## antimony trifluoride (space group Ama2)
r2SCAN meta-GGA results
length of lattice vector a: 7.207 Å
length of lattice vector b: 7.433 Å
unit-cell edge length c: 4.912 Å
experiment: a = 7.26, b = 7.46, c = 4.95 Å (diffraction, on the paper's own axes)

## rock-salt rubidium bromide
r2SCAN meta-GGA results
length of lattice vector a: 6.926 Å
experiment: a = 6.86 Å

## thallium mercury selenide Tl2Hg3Se4 (space group C2/c)
BLYP results
remark: it relaxed far from the starting structure
volume per atom: 44.8 Å³ per atom
experiment: volume = 27.26 Å³/atom (293 K, diffraction)

## CsCl-type cesium bromide
revPBE+D3 results
calculated minimum vertical gap between the valence and conduction bands: 4.58 eV
experiment: band gap = 7.3 eV

## Dy4GaSbS9 (space group Aea2)
B3LYP results
remark: 4f levels left out
calculated electronic band gap: 3.55 eV
experiment: band gap = 2.58 eV (orthorhombic)

## wurtzite MgTe (space group P63mc)
r²SCAN+D4 results
ΔE_f: -1.06 eV/atom
experiment: formation enthalpy = -208 kJ/mol (powder, tabulated experimental enthalpy)

## Cd4As2I3 (space group Pa-3), on the r2SCAN+rVV10 structure
B3LYP results
calculated minimum vertical gap between the valence and conduction bands: 2.50 eV

## MgFe2O4 (space group Imma)
DFT (PBEsol) results
local spin moment on Fe: 3.23 μB
experiment: MgFe2O4 (spinel, Fd-3m): ordered moment = 2.48 μB (for Fe, Fe3+ on octahedral B site, 14 mol% Mg on A sites, neutron diffraction)

## vanadium(III) oxychloride (space group Pmmn)
optB88-vdW results
ΔE_f: -2.06 eV/atom
experiment: formation enthalpy = -607 kJ/mol (298.15 K)

## UB2 (space group P6/mmm)
r2SCAN meta-GGA results
length of lattice vector a: 3.086 Å
unit-cell edge length c: 4.054 Å
experiment: a = 3.136, c = 3.988 Å (AlB2 type)

## Na2Ti2Sb2O (space group I4/mmm)
vdW-DF3-opt2 results
length of lattice vector a: 4.110 Å
unit-cell edge length c: 16.635 Å
experiment: a = 4.153, c = 16.56 Å (diffraction)

## LaCuOSe (space group P4/nmm)
r²SCAN+D4 results
ΔE_f: -2.25 eV/atom

## Hf5Sn3 intermetallic (space group P63/mcm)
PET-OMat (a learned potential that was trained on PBE), at its own relaxed structure and not DFT's results
volume per atom: 22.1 Å³ per atom
experiment: volume = 21.79 Å³/atom (diffraction)

## brucite Mg(OH)2 (space group P-3m1)
DFT (PBEsol) results
calculated minimum vertical gap between the valence and conduction bands: 4.37 eV

## L12 FePd3
vdW-DF-cx results
ΔE_f: -0.09 eV/atom
experiment: formation enthalpy = -63.99 kJ/mol (high-temperature direct synthesis calorimetry)

## Be2SiO4 (space group R-3)
PBE0 results
volume per atom: 8.8 Å³ per atom
experiment: volume = 8.75 Å³/atom (298 K, diffraction)